DFT results

1. LiFeP (space group P4/nmm): PBEsol (remark: doubtful) c 5.824 Å [experimental value: a = 3.694, c = 6.045 Å (tetragonal Cu2Sb type, powder X-ray diffraction)]